Formula & Symmetry & System & Method & Remark & Result & expt. \\
\hline
TiSnTa$_{2}$O$_{8}$ & I-42m & - & MACE-MPA-0+D3(BJ) (machine-learned potential) & - & volume per atom 11.7 Å3/atom & - \\
BePr3PS4 & P-43m & on the lattice of BePr3PSe4 & PBEsol & - & magnetic moment per atom 0.67 Bohr magnetons per atom & - \\
LuGaAl2O6 & C2/m & - & SevenNet-0+D3(BJ) (machine-learned potential) & - & volume per atom 11.4 Å3/atom & - \\
copper indium sulfide & P6$_{3}$/mmc & - & r2SCAN+D4 & - & incompressibility 69 GPa & CuInS2 (I-42d): bulk modulus 75 GPa \\
Nb$_{2}$ZrHfBa$_{4}$O$_{12}$ & P4/mmm & - & SevenNet-0 (machine-learned potential) & - & incompressibility 153 GPa & - \\
ordered Sn$_{0.5}$Ge$_{0.5}$ & R-3m & - & r2SCAN & - & average DOS within approximately ±0.2 eV of the Fermi level 0.134 states/eV per atom & - \\
CeIn$_{2}$As$_{2}$ & P-3m1 & - & r2SCAN & - & degree of spin polarisation around E$_{F}$ 74.41 %; maximum atom-resolved spin moment 1.159 μ_B & - \\
Ni8Ge3Si & P-6m2 & - & LDA & - & average DOS within approximately ±0.4 eV of the Fermi level 0.547 states/eV per atom & - \\
Al$_{2}$GaSb$_{3}$ & P3m1 & - & PET-MAD-S 1.6 (machine-learned potential) & - & volume per atom 29.3 Å3/atom & - \\
Zr$_{2}$SrBaO$_{6}$ & P4/mmm & - & PBEsol & - & ρ 5.815 g cm⁻³; average nearest-neighbor distance 2.243 Å; lattice parameter along the a axis 4.158 Å; length of lattice vector c 8.315 Å; Zr-site bond length averaged over the 6 nearest neighbours 2.079 Å & - \\
wurtzite zinc oxide & - & -1.5% biaxial strain in the (0001) plane & Tersoff (force field) & - & volume per atom 11.6 Å3/atom & unstrained ZnO (P63mc): volume 11.90 Å³/atom (298 K, diffraction) \\
NbTaLiNaO$_{6}$ & R3 & - & PBE & - & reciprocal of the direction-averaged inverse hole effective mass 2.850 mₑ & - \\
PdPtTe$_{4}$ & C2/m & -1.6% biaxial strain in the (001) plane & optB88-vdW & - & average DOS within approximately ±0.2 eV of the Fermi level 0.443 states/eV per atom & - \\
WRuN & P4/nmm & - & LDA & - & theoretical energy gap 0.00 eV & - \\
ordered Ir$_{2}$Ge$_{0.5}$Si$_{0.5}$ & P-6m2 & - & LDA & doubtful: it includes the strain energy of another functional's geometry & ΔE$_{f}$ -0.15 eV per atom & - \\
CoRh & P3m1 & P3m1 order with 12% unlike pairs & PW91 & doubtful: it includes the strain energy of another functional's geometry & ΔE$_{f}$ 0.09 eV per atom & - \\
scandium nitride & Fm-3m & on the lattice of InN & PW91 & - & theoretical min. direct gap 1.094 eV & unstrained ScN (rock-salt, Fm-3m): smallest direct gap 2.1 eV \\
Sr2PbGeO6 & P4/mmm & - & PBEsol & - & volume per atom 13.2 Å3/atom & - \\
TiMnB3C & Pbam & - & PBE & - & magnetic moment per atom 0.00 Bohr magnetons per atom & - \\
ordered Si$_{0.5}$Sn$_{0.5}$ & Pm-3m & - & revTPSS & doubtful: it includes the strain energy of another functional's geometry & ΔE$_{f}$ 0.32 eV per atom & - \\
Ba2SnTiO6 & Amm2 & +0.5% uniaxial strain along [001] & HSE06+D3(BJ) & - & theoretical min. direct gap 4.309 eV & - \\
HfTi2CN2 & P3m1 & - & r2SCAN & - & average DOS within approximately ±0.2 eV of the Fermi level 0.351 states/eV per atom & - \\
wurtzite gallium antimonide & - & - & PBEsol & without LO-TO splitting & highest optical phonon frequency at Γ 222 cm-1 & GaSb (zinc blende, F-43m): highest zone-centre phonon 225.6 cm⁻¹ (Raman scattering) \\
GaAlNSb & R3m & - & MACE-MPA-0 (machine-learned potential) & doubtful: it relaxed to a cell whose proportions differ from the given one's by over 8% & ΔE$_{f}$ -0.09 eV per atom & - \\